With HISS, we obtain for Sr2Mg3O5 (space group Immm) a calculated Eg^dir of 4.230 eV.
With SevenNet-0 (machine-learned potential), we obtain for ordered KAuSe1.5S0.5 (space group #38) a compression modulus of 15 GPa.
Calculations on HfPdCu4 (space group #216) with SCAN yield a N(E) within ~0.2 eV of EF of 0.456 states/eV per atom.
With PET-OMat-S (machine-learned potential), we obtain for V4Cr2N3 (space group #5) (remark: without LO-TO splitting) a highest-frequency Γ mode without LO–TO splitting of 681 cm-1.
With DFT-HSE06, we obtain for SrCaLa2Cu (space group #123) a calculated band gap of 0.00 eV.
With DFT-HSE06, we obtain for AgCuAl2 (space group #119) a heat of formation of -0.03 eV atom⁻¹.
Calculations on ZnSbP (space group #1) with DFT-r2SCAN yield a unit-cell edge length a of 4.464 angstrom, a b of 5.984 angstrom, a unit-cell parameter c of 5.962 angstrom, a volumetric mass density of 5.258 g cm⁻³, a mean nearest-neighbor separation of 2.413 angstrom and a mean Zn–neighbor distance (4 nearest neighbors) of 2.627 angstrom.
With RPA@r2SCAN, we obtain for AlB2-type TaB2 (space group #191) a heat of formation of -0.67 eV atom⁻¹. Measurements on it find a formation enthalpy of -51.7 kcal/mol, or -0.747 eV/atom (298 K).
With DFT-PBEsol, we obtain for BaTaNbO6 (space group #8) a static dielectric constant κ of 15.7.
Calculations on CsLiMnTe2 (space group #119) (biaxially strained by -0.8% in the (001) plane) with HSEsol (remark: not the ground state; without LO-TO splitting) yield a highest-frequency Γ mode without LO–TO splitting of 324 cm-1.
Calculations on ordered In0.75Ga0.25Sb (space group #121) with DFT-r2SCAN yield an elastic tensor component C44 of 32.18 GPa, a Poisson's ratio νH in the Hill approximation of 0.271, a HV (empirical estimate) of 3.760 GPa, a longitudinal acoustic velocity (polycrystalline average) of 3.773 km s⁻¹, a speed of sound (shear waves, polycrystal) of 2.114 km s⁻¹ and a Debye temperature ΘD from the average sound velocity of 217.1 K.
With DFT-HSE06, we obtain for ZrRuFeSi (space group #216) a calculated Eg^dir of 1.706 eV, a hole conductivity effective mass (directional harmonic mean) of 0.294 m₀, a G_VRH of 129.5 GPa, a Hill-averaged Young's modulus of 326.7 GPa, an elastic tensor component C11 of 413.9 GPa and an elastic tensor component C12 of 135.4 GPa.
With PET-OMAD-S (machine-learned potential), we obtain for BaMgAsBr (space group #129) ((110) biaxial strain, ε∥ = +2%, ε⊥ = 0) a min. optical phonon freq. at Γ (imag. as negative) of 29.76 cm-1.
With PET-MAD-S 1.6 (machine-learned potential), we obtain for Ti2PtCuAl4 (space group #38) an average volume per atom of 15.5 Å³/atom.
With HISS, we obtain for MgS (space group #136) (in the MgSe lattice) a calculated band gap of 4.34 eV.
With DFT (LDA), we obtain for Ru an average volume per atom of 13.1 Å³/atom. In experiments on it, the volume is 13.57 Å³/atom (diffraction).
With revTPSS, we obtain for ordered NaMg0.5Hg0.5F3 (space group #146) (uniaxial strain ∥ [1-100]: -1%) a calculated Eg^dir of 3.259 eV.
Calculations on MgCd2Zn3Te6 (space group P3m1) with DFT-r2SCAN yield a CBM effective mass of 0.12 m₀.
Calculations on NaTlCdTe2 (space group #12) with TPSSh yield a calculated Eg^dir of 1.660 eV.
With DFT-r2SCAN, we obtain for PtCu2Ga (space group #123) (remark: doubtful: differences from other cells or methods may come from unequal k-meshes, smearings or other settings; without LO-TO splitting) a highest-frequency Γ mode without LO–TO splitting of 222 cm-1.
Calculations on ordered WGe0.5Si1.5 (space group #8) with DFT-PBEsol yield a min. optical phonon freq. at Γ (imag. as negative) of 125.5 cm-1, an electron-phonon interaction constant lambda of 0.105 and an average distance an electron travels between collisions at 300 K of 33.62 nm.
With HSE06+D3, we obtain for 2H-WS2 (shear strain of +2.25% between the [0001] and [1-100] directions) a min. optical phonon freq. at Γ (imag. as negative) of 20.03 cm-1.
With DFT-HSE06, we obtain for BaSr2CaSe4 (space group P2/m) (-3% uniaxial strain along [100]) a maximum distance from Sr to its first-shell neighbors of 3.194 angstrom and a mean transverse normal strain of 0.833 %.
With HSE03, we obtain for BaHfIrAl (space group F-43m) a calculated band gap of 0.38 eV.